Computed values

## B2 RuSc
optB88-vdW results
volume: 16.4 Å³/atom
lab value: volume 16.43 Å³/atom (diffraction)

## AlB2-type CrB2 in P6/mmm
r²SCAN+D3 results
volume: 7.7 Å³/atom
lab value: volume 7.82 Å³/atom (diffraction)

## D019 YAl3 in P63/mmc
RPBE results
volume: 20.2 Å³/atom

## MgSrF4 in P21
r²SCAN+D4 results
volume: 13.1 Å³/atom
lab value: volume 13.31 Å³/atom (298 K, diffraction)